Calculated properties

## C₁₀H₁₂O₈ (No. 2), at 4.5 GPa
mBJ results
remark: doubtful
hole conductivity effective mass (directional harmonic mean): 9.257 m_0

## Cu₃InO₆ (No. 65)
DFT (PBEsol) results
remark: doubtful
E_form: -0.8 eV atom⁻¹

## UIr (No. 14), +3% uniaxial strain along [010]
optPBE-vdW results
calculated band gap E_g: 0.0 eV
measured: unstrained UIr (P21/c): band gap 0 eV (a metal, no gap)

## Sc₂RuNi (No. 225)
rSCAN results
DOS within ~0.2 eV of E_F: 0.413 states/eV per atom
average v_F: 4.480 10⁵ m/s

## BiP (R3m), at 0.5 GPa
HSE06 hybrid DFT results
remark: doubtful
calculated band gap E_g: 0.2 eV

## ZrNiRh₂ (No. 47)
HLE17 results
DOS within ~0.4 eV of E_F: 1.030 states/eV per atom

## Zr6GaSi (P-6m2)
PET-OMAD-S (machine-learned potential) results
G_VRH: 24.69 GPa
Young's modulus (Voigt–Reuss–Hill average): 68.83 GPa
C11: 134.4 GPa
C12: 119.2 GPa
C13: 69.71 GPa
C33: 184.5 GPa

## Fe₆AlGe₂ (No. 189)
rMGGAC results
DOS within ~0.2 eV of E_F: 0.624 states/eV per atom
spin polarization P close to the Fermi level: -66.37 %
maximum spin magnetic moment on a single atom: 2.662 μB

## InGa₂Sc₃N₆ (No. 38), +1% biaxial strain in the (001) plane
PET-MAD-S 1.6 (machine-learned potential) results
elastic strain energy: 1.726 meV/atom
mean in-plane stress (negative in compression): 2.193 GPa

## La3NbO7 (Pnma)
HSE06 hybrid DFT results
remark: doubtful
average electron effective mass: 1.62 m_0

## La₆ZrNbBi₁₀ (No. 162)
PET-OMAD-S (machine-learned potential) results
remark: without LO-TO splitting
highest Γ-point phonon frequency: 166 cm^-1

## NbCoGa (No. 189)
DFT (PBEsol) results
E_form: -0.4 eV atom⁻¹